First-principles data

Task: estimate the PBEsol result for ZnMgSe2 in P3m1.
Answer: elastic constant C13 36.73 GPa, elastic constant C33 96.24 GPa and elastic constant C44 15.38 GPa

Q: What does PBEsol+D3(BJ) give for InSb in P4/mmm?
A: The volume is 27 Å³ per atom.
In the lab, InSb (F-43m) shows a volume of 33.98 Å³/atom (diffraction).

Task: estimate the r2SCAN result for Al2InScN4 in P3m1.
Answer: volume 13 Å³ per atom

Task: estimate the LDA result for Mg in Im-3m.
Answer: density of states within about 0.2 eV of the Fermi level 0.429 states/eV per atom

Task: estimate the r2SCAN result for an isolated sheet of WPI (-1.5% biaxial strain in its plane).
Answer: lowest optical phonon at the zone centre (negative if imaginary) 86.85 cm⁻¹

Q: What does PBEsol give for Zr2GeSiO8 in Pm?
A: The mean distance from the Zr site to its 6 nearest neighbours is 2.072 Å.

Q: What does PBE give for AlGaIn2O6 in Cm (-0.5% biaxial strain in the (100) plane)?
A: The mean electron mass is 0.23 electron masses.

Task: estimate the PBEsol result for Cu2CaO4 in I4_1/a.
Answer: volume 11 Å³ per atom

Task: estimate the HSE06@PBE result for YGaLuN3 in Imm2 (at 6 GPa).
Answer: calculated smallest direct gap 2.781 eV

Q: What does r2SCAN give for A15 triniobium aluminide (+1% uniaxial strain along [110]) (remark: doubtful: the cells may differ in a second way, such as a distortion that only some of them made, so their differences needn't come from the stated change)?
A: The density of states within about 0.2 eV of the Fermi level is 1.313 states/eV per atom, the energy relative to the unstrained cell is -2.272 meV/atom and the uniaxial stress, positive in tension is -0.198 GPa.

Task: estimate the PBEsol result for GeSiO4 in Cmmm (+2% biaxial strain in the (001) plane).
Answer: static permittivity 14

Q: What does r2SCAN give for SnPbTe2 in Pmma (-1% biaxial strain in the (001) plane) (remark: doubtful)?
A: The density of states within about 0.2 eV of the Fermi level is 0.071 states/eV per atom.